Simulation summary

When RbLaMgTe₃ (space group #63) is calculated with r²SCAN+rVV10, the calculated min. direct gap (incl. SOC) is 2.08 eV.

When SnGe2F6 (space group C2/c) is calculated with r²SCAN+rVV10, the calculated min. direct gap (incl. SOC) is 3.99 eV.

When Tl₃La₂AcSe₆ (space group #12) is calculated with r²SCAN+rVV10, the calculated min. direct gap (incl. SOC) is 2.15 eV.

We ran r²SCAN+rVV10 on PbSe (space group #194) and found that its calculated min. direct gap (incl. SOC) is 0.59 eV. Measurements on PbSe (rocksalt, Fm-3m) find a smallest direct gap of 0.29 eV (300 K, direct).

We ran r²SCAN+rVV10 on Rb₃CeBi₃S₈ (space group #166) and found that its calculated min. direct gap (incl. SOC) is 1.10 eV.

We ran r²SCAN+rVV10 on PbSnBrCl₃ (space group #63) and found that its calculated min. direct gap (incl. SOC) is 2.48 eV.

When CsAg₃HfS₄ (space group #215) is calculated with r²SCAN+rVV10, the calculated min. direct gap (incl. SOC) is 2.26 eV.

We ran r²SCAN+rVV10 on Sr₅Sb₂O₂ (space group #46) and found that its calculated min. direct gap (incl. SOC) is 1.60 eV.

We ran r²SCAN on RbSbSeO₆ (space group #149) and found that its calculated min. direct gap (incl. SOC) is 3.32 eV.

We ran r²SCAN on RaBi₂O₆ (space group #162) and found that its calculated min. direct gap (incl. SOC) is 1.78 eV.

We ran r²SCAN on AcMg₂H₇ (space group #92) and found that its calculated min. direct gap (incl. SOC) is 3.52 eV.

When C₁₈H₁₅Br₂Sb (space group #43) is calculated with r²SCAN+rVV10, the calculated min. direct gap (incl. SOC) is 3.82 eV.

When BaSbO₃ (space group #148) is calculated with r²SCAN, the calculated min. direct gap (incl. SOC) is 2.11 eV. As measured, BaSbO3 (breathing-distorted cubic perovskite, Fm-3m) has a smallest direct gap of 2.54 eV (powder, 300 K, diffuse reflectance spectroscopy).

We ran r²SCAN+rVV10 on CsSb2Se4 (space group P-1) and found that its calculated min. direct gap (incl. SOC) is 1.53 eV.

When Pb₂As₃O₆Cl (space group #62) is calculated with r²SCAN+rVV10, the calculated min. direct gap (incl. SOC) is 3.54 eV.

When ScOsH₅ (space group #63) is calculated with r²SCAN, the calculated min. direct gap (incl. SOC) is 1.44 eV.